CrP (I41md) was studied in CHGNet 0.3.0 (machine-learned potential), where its volume per atom equals 12.5 Å³ per atom. In experiments on CrP (Pnma), the volume is 12.47 Å³/atom (diffraction).